Crystal & Symmetry & Case & Functional & Remark & Result & measured \\
\hline
BaS$_6$SrTi$_2$ & #187 & - & PBE & - & lattice constant a 6.708 angstrom; unit cell dimension c 5.816 angstrom; density ρ 3.759 g/cm^3; average nearest-neighbor distance ⟨d$_{NN}$⟩ 2.615 angstrom & - \\
DyCeFe2Si2 & P4mm & +0.5% biaxial strain in the (001) plane & PBEsol & - & calculated band-gap energy 0.00 eV & - \\
hexagonal BN & - & -2% isotropic strain within the (0001) plane & GFN1-xTB (tight binding) & - & CBM effective mass 0.70 mₑ & - \\
AlGa$_2$N$_3$ & #156 & - & PBE & - & volume per atom 11.4 A^3/atom & - \\
ZrSnO4 & C2 & - & r2SCAN & - & CBM effective mass 0.75 mₑ & - \\
L12 Ag$_3$In & - & - & PBEsol & - & volume per atom 17.7 A^3/atom & volume = 17.79 Å³/atom (diffraction) \\
Li3SbNi2O6 & C2/c & - & SCAN & - & net magnetization 0.33 μB/atom & - \\
MgNaSb & #129 & - & PBEsol & - & lattice constant a 4.610 angstrom; unit cell dimension c 7.634 angstrom; density ρ 3.461 g/cm^3; average nearest-neighbor distance ⟨d$_{NN}$⟩ 2.981 angstrom & a = 4.653, c = 7.64 Å (diffraction) \\
Co$_2$FeNi & #166 & - & r2SCAN+rVV10 & doubtful: it includes the strain energy of another functional's geometry & enthalpy of formation 0.03 eV per atom & - \\
TaMo & Pm-3m & - & optB88-vdW & - & enthalpy of formation -0.19 eV per atom & - \\
CaMg$_2$Sb$_2$ & #164 & +1.2% uniaxial strain parallel to [1$\bar{1}$00] & PBE & - & orientationally averaged effective hole mass (harmonic average) 0.207 mₑ; energy relative to the unstrained structure 0.829 meV atom⁻¹; uniaxial stress (+ tensile, − compressive) 0.776 GPa & - \\
CoFe$_5$Ni$_4$ & #10 & +1% isotropic strain within the (001) plane & PBEsol & - & net magnetization 1.65 μB/atom & - \\
wurtzite CdTe & - & -3% isotropic strain within the (0001) plane & PBE & - & min. optical phonon freq. at Γ (imag. as negative) 26.19 cm-1 & - \\
Cu$_6$GaGe & #25 & - & PBE & - & volume per atom 12.9 A^3/atom & - \\
Cs2PbF6 & Fm-3m & - & PBE & without LO-TO splitting & top zone-centre optical mode 466 cm-1 & - \\
Al$_2$BiLaO$_6$ & #125 & - & PBEsol & - & CBM effective mass 0.59 mₑ & - \\
SiO2 & Ima2 & -1.6% biaxial strain in the (001) plane & GLLB-SC & - & CBM effective mass 0.66 mₑ & SiO2 (amorphous): electron mass = 0.5 m_e (film, tunnelling effective mass, thermally grown thin oxide, Fowler-Nordheim tunnelling) \\
defect chalcopyrite In$_2$Se$_4$Zn & - & - & TPSS & - & calculated band-gap energy 1.18 eV & band gap = 1.82 eV (defect chalcopyrite, photoelectric) \\
AuAlO2 & R-3m & - & PBE & - & elastic stiffness c13 87.86 GPa; elastic stiffness c33 450.0 GPa; elastic stiffness c44 35.08 GPa; ν$_H$ 0.315; speed of sound (longitudinal, polycrystalline) 5.369 km s⁻¹; v$_t$ (polycrystal) 2.791 km s⁻¹ & - \\
N$_3$NbTa$_3$Zr$_2$ & #8 & - & PET-OMat-S (machine-learned potential) & - & volume per atom 14.3 A^3/atom & - \\
spinel CdLu$_2$S$_4$ & - & - & MACE-MPA-0 (machine-learned potential) & - & enthalpy of formation -1.69 eV per atom & - \\
rocksalt NSc & #225 & - & PBE & - & enthalpy of formation -1.92 eV per atom & formation enthalpy = -297.9 kJ/mol, or -1.544 eV/atom (NaCl type, 298 K) \\
Mo2ReS5Se & - & freestanding sheet, in-plane εxx = εyy = -0.8% & CHGNet 0.3.0 (machine-learned potential) & - & energy relative to the unstrained structure 2.006 meV atom⁻¹; average in-plane stress (tensile positive) -1.281 N/m & - \\
rutile F$_2$Mn & - & - & PBEsol & - & largest atomic spin magnetic moment 4.517 μ_B & ordered moment = 5 μB (rutile, for Mn) \\
Cu$_2$Ni & #139 & - & SevenNet-0 (machine-learned potential) & - & volume per atom 11.4 A^3/atom & - \\
CuFe$_8$Ni$_3$ & #164 & - & PBEsol & - & net magnetization 1.79 μB/atom & - \\
SSe$_3$W$_2$ & - & nanosheet & PBEsol & doubtful & CBM depth below vacuum 3.74 eV & - \\
ZrMoS4 & P-6m2 & +1.5% uniaxial strain along [11-20] & LDA & - & volume per atom 18.9 A^3/atom & - \\
C$_2$GeSi$_3$ & #156 & - & LDA & - & electronic DOS in a window of about ±0.2 eV centered on the Fermi energy 0.203 states/eV per atom & - \\
W3GeSi5 & Cm & +1.2% biaxial strain in the (001) plane & PBEsol & - & lattice constant a 8.613 angstrom; unit-cell parameter b 3.259 angstrom; unit cell dimension c 9.637 angstrom; density ρ 10.16 g/cm^3; average nearest-neighbor distance ⟨d$_{NN}$⟩ 2.612 angstrom; shortest Si nearest-neighbour distance 2.600 angstrom & - \\
CoLi$_2$Mn$_3$O$_8$ & #12 & - & PBE+U & - & net magnetization 0.71 μB/atom & - \\
Ge$_2$SSe$_3$ & - & nanosheet, fixed Sn$_2$Se$_3$S cell & HSE06 & - & calculated band-gap energy 0.80 eV & - \\